DFT results

## CdI2-type NiO2, Br replacing O, x_Br = 8.33%
PBEsol0 results
calculated widest band gap in the vicinity of the Fermi level: 0.856 eV
calculated HOMO-LUMO energy gap ΔEHL: 0.000 eV
net μ_spin per cell: 1 Bohr magnetons
largest on-site spin moment: 0.510 Bohr magnetons

## rock salt KBr
evGW0@PBEsol results
calculated widest band gap in the vicinity of the Fermi level: 6.978 eV
calculated HOMO-LUMO energy gap ΔEHL: 6.978 eV
observed: band gap = 7.3 eV (300 K)

## InVO4 in Pnc2, neutral V vacancy, 24-atom cell
hybrid DFT (HSE06) results
remark: doubtful
calculated widest band gap in the vicinity of the Fermi level: 0.945 eV

## Li3 P1 S4 in Pmn21, #31, neutral interstitial Ar atom, 32 atoms per supercell
hybrid DFT (HSE06) results
calculated widest band gap in the vicinity of the Fermi level: 3.762 eV
calculated HOMO-LUMO energy gap ΔEHL: 3.762 eV

## ordered MgSe0.5Te0.5 in R-3m, #166, neutral Mg interstitial, 52 atoms per supercell
PBEsol+D3 results
calculated widest band gap in the vicinity of the Fermi level: 0.461 eV
calculated HOMO-LUMO energy gap ΔEHL: 0.000 eV

## Be1 La3 Lu1 S7 in P63, #173, P replacing S (site 1 of 3), 1 out of 14
hybrid DFT (HSE06) results
calculated widest band gap in the vicinity of the Fermi level: 1.458 eV
calculated HOMO-LUMO energy gap ΔEHL: 0.000 eV
largest on-site spin moment: 0.332 Bohr magnetons

## As1 Pb1 Rb1 in P63mc, #186, neutral Rb-site vacancy, 24 atoms per supercell
r²SCAN+rVV10 results
calculated widest band gap in the vicinity of the Fermi level: 0.587 eV
calculated HOMO-LUMO energy gap ΔEHL: 0.000 eV

## cubic CsMnCl3, neutral interstitial H atom, 30 atoms per supercell
hybrid DFT (HSE06) results
calculated widest band gap in the vicinity of the Fermi level: 2.677 eV
calculated HOMO-LUMO energy gap ΔEHL: 2.677 eV
net μ_spin per cell: 1 Bohr magnetons
largest on-site spin moment: 4.580 Bohr magnetons

## wurtzite GaP in P63mc
hybrid DFT (HSE06) results
calculated widest band gap in the vicinity of the Fermi level: 2.213 eV
calculated HOMO-LUMO energy gap ΔEHL: 2.213 eV
observed: GaP (P63mc): band gap = 2.19 eV (nanostructure, film, 10 K, photoluminescence excitation)

## B1 Ba1 F2 Ga1 O3 in P63/m, #176
hybrid DFT (HSE06) results
calculated widest band gap in the vicinity of the Fermi level: 7.142 eV
calculated HOMO-LUMO energy gap ΔEHL: 7.142 eV

## B1 K2 Li1 O3 in C2, #5
DD-r²SCANH results
calculated widest band gap in the vicinity of the Fermi level: 7.998 eV
calculated HOMO-LUMO energy gap ΔEHL: 7.998 eV

## Fr1 O2 Y1 in P63/mmc, #194
RS-DDH results
calculated widest band gap in the vicinity of the Fermi level: 4.702 eV
calculated HOMO-LUMO energy gap ΔEHL: 4.702 eV